formula & space group & system & method & K$_{0}$ [GPa] & measured \\
\hline
ZnSe & R3m & - & optB88-vdW & 66 & ZnSe (zincblende, F-43m): bulk modulus = 62 GPa (ultrasonic) \\
InPd$_{2}$Zr$_{2}$As & I$\bar{4}$2d & - & PET-OMAD-S (machine-learned potential) & 127 & - \\
AlIn$_{2}$BAs$_{4}$ & Amm2 & - & PET-MAD-S 1.6 (machine-learned potential) & 68 & - \\
Cu2CdGeSe2Te2 & C2 & - & MACE-MPA-0 (machine-learned potential) & 46 & - \\
Cu2HgSnSTe3 & Cm & - & PET-OMAD-S (machine-learned potential) & 52 & - \\
Ca$_{2}$GeAs$_{2}$ & Cmc2$_{1}$ & - & PET-OMat-S (machine-learned potential) & 44 & - \\
AlCdCuTe$_{3}$ & Cm & - & PET-MAD-S 1.6 (machine-learned potential) & 47 & - \\
hexagonal tantalum disilicide & - & - & DFT (r2SCAN) & 196 & bulk modulus = 192.5 GPa (295 K, resonant ultrasound spectroscopy) \\
WNi3 & Pm-3n & - & hybrid DFT (HSE06) & 271 & - \\
AlNaSiTe$_{4}$ & I$\bar{4}$ & - & SevenNet-l3i5 (machine-learned potential) & 17 & - \\
NaSr$_{2}$O$_{2}$I & R$\bar{3}$m & on the lattice of Sr2AgO2I & SevenNet-l3i5 (machine-learned potential) & 48 & - \\
K$_{5}$CsP$_{2}$ & P3m1 & on the lattice of RbK5P2 & DFT (r2SCAN) & 17 & - \\
gold monosulfide & P2$_{1}$/c & - & PET-MAD-S 1.6 (machine-learned potential) & 46 & - \\
AgNi$_{2}$Sb & P4/mmm & - & DFT-PBEsol & 152 & - \\
davemaoite (monocalcium silicate) & Pm$\bar{3}$m & - & hybrid DFT (HSE06) & 244 & bulk modulus = 246 GPa (perovskite, third-order Birch-Murnaghan fit, X-ray diffraction compression) \\
BiBaAsO$_{6}$ & P312 & - & SevenNet-0 (machine-learned potential) & 78 & - \\
PbSrTe$_{2}$ & P4/mmm & - & SG4 & 40 & - \\
KSbI4 & C2/m & - & PBEsol+D3 & 20 & - \\
Al2SeSCl2 & Pm & - & PBEsol+D3(BJ) & 30 & - \\
Al$_{3}$Ga$_{2}$InAs$_{6}$ & P3m1 & - & DFT-PBEsol & 68 & - \\
ZnPt$_{6}$Mn & P4/mmm & - & SevenNet-0 (machine-learned potential) & 213 & - \\
ZnCd$_{6}$Te$_{7}$ & R3m & - & MACE-MPA-0 (machine-learned potential) & 34 & - \\
potassium metaniobate & Pm$\bar{3}$m & at 16 GPa & AFQMC & 264 & KNbO3 (Amm2): bulk modulus = 142 GPa (high-pressure X-ray diffraction) \\
Zn$_{2}$Ir$_{2}$VTiMg$_{2}$ & P$\bar{4}$m2 & - & DFT-PBEsol & 156 & - \\